CsCl-type TaRu: calculated and measured properties

### Lattice constant a
| source | value | notes |
|---|---|---|
| r²SCAN | 3.159 Å | calculated |
| DFT-LDA | 3.115 Å | calculated |
| GGA-PBEsol | 3.14 Å | calculated |
| GGA-PBE | 3.174 Å | calculated |
| experiment | 3.187 Å | diffraction |

### Volume
| source | value | notes |
|---|---|---|
| AM05 | 15.4 Å³/atom | calculated |
| PET-OMAD-S (machine-learned potential) | 15.46 Å³/atom | calculated |
| LAK | 16.35 Å³/atom | calculated |
| GGA-PBEsol | 15.49 Å³/atom | calculated |
| CHGNet 0.3.0 (machine-learned potential) | 16.05 Å³/atom | calculated |
| DFT-LDA | 15.16 Å³/atom | calculated |
| MACE-MPA-0 (machine-learned potential) | 15.89 Å³/atom | calculated |
| GGA-PBE | 15.98 Å³/atom | calculated |
| r2SCAN+rVV10 | 15.67 Å³/atom | calculated |
| r²SCAN | 15.77 Å³/atom | calculated |
| revPBE | 16.17 Å³/atom | calculated |
| SevenNet-0 (machine-learned potential) | 16.09 Å³/atom | calculated |
| MS2 | 15.52 Å³/atom | calculated |
| r2SCAN+SOC | 15.69 Å³/atom | calculated |
| experiment | 16.19 Å³/atom | diffraction |